formula	space group	system	functional	remark	result	measured
YNbO₄	P-4m2	-	GW (G₀W₀@PBE)	-	computed minimum direct band gap 3.383 eV	YNbO4 (monoclinic fergusonite, C2/c): band gap 4.56 eV (powder, 300 K, diffuse reflectance)
TaNb₂C₃	Immm	-	DFT (r2SCAN)	-	first-shell Ta bond distance (max.) 2.239 Å	-
WMo₂Al	Ama2	uniaxial strain ∥ [001]: -2.4%	DFT (r2SCAN)	-	first-shell Al bond distance (max.) 2.793 Å; average transverse strain 0.717 %	-
Mg2SSe	P-4m2	-	RPBE	-	single-crystal elastic constant C33 61.55 GPa; single-crystal elastic constant C44 27.53 GPa; ν_VRH 0.318; longitudinal sound velocity vl (polycrystalline) 5.383 km s⁻¹; S-wave velocity of the polycrystalline material 2.780 km s⁻¹; ΘD (elastic) 312.4 K	-
PbZrO₃	Amm2	-1% equibiaxial strain in (010)	GLLB-SC	-	computed bandgap energy 4.73 eV	-
Mn₃Ni	Pm-3m	-	DFT (PBEsol)	doubtful; without LO-TO splitting	ω_max(Γ) 268 cm-1	-
Hf₄Co₇Ge₆	Im-3m	+0.75% equibiaxial strain in (110)	DFT (PBE)	-	atomic volume 14.3 Å^3/atom	-
HgZn₃S₃Se	P3m1	-	DFT (PBE)	-	atomic volume 22.5 Å^3/atom	-
ordered Sn₀.₁₂₅Si₀.₃₇₅Ge₀.₅	R3m	-2.25% equibiaxial strain in (0001)	DFT (r2SCAN)	-	density of electronic states g(E) within roughly 0.2 eV on either side of the Fermi level 0.068 states/eV per atom	-
Cd₃ZnS₃Se	R3m	-	PBEsol+D3	-	formation energy from the elements -0.72 eV per atom	-
SnSb₂O₆	R3	R3 ordering, 35% unlike pairs	PBEsol0	doubtful: it includes the strain energy of another functional's geometry	relative energy vs. the R3 ordering with 50% heteroatomic pairs -4.329 meV per atom	-
InNaO	P4/mmm	-	DFT (LDA)	-	density 5.420 g/cm3; mean nearest-neighbour (NN) spacing 2.240 Å; cell length a 3.269 Å; c-axis length 4.409 Å; mean distance d_avg of the 4 nearest atoms from the Na site 2.312 Å	-
HfNbCN	R3m	uniaxial strain ∥ [1-100]: +3%	DFT (PBE)	-	density of electronic states g(E) within roughly 0.2 eV on either side of the Fermi level 0.346 states/eV per atom; average vF 6.421 10⁵ m/s; ΔE vs. the undeformed cell 13.36 meV per atom; σ (uniaxial, tension positive) 12.05 GPa	-
Fe₃Co₃PtNi₅	Pm	-	DFT (PBEsol)	-	density of electronic states g(E) within roughly 0.4 eV on either side of the Fermi level 0.831 states/eV per atom; spin polarization near the Fermi level -43.72 %; largest local magnetic moment (spin contribution) 2.755 Bohr magnetons	-
Ga₂Al₂GeO₈	C2/m	uniaxial strain ∥ [010]: +1%	DFT (PBEsol)	-	direction-averaged hole mass mh (harmonic mean) 2.801 m_0; ΔE vs. the undeformed cell 1.043 meV per atom; σ (uniaxial, tension positive) 3.121 GPa	-
AuAgIn₃	C2	-	MACE-MPA-0 (machine-learned potential)	-	bulk modulus B0 46 GPa	-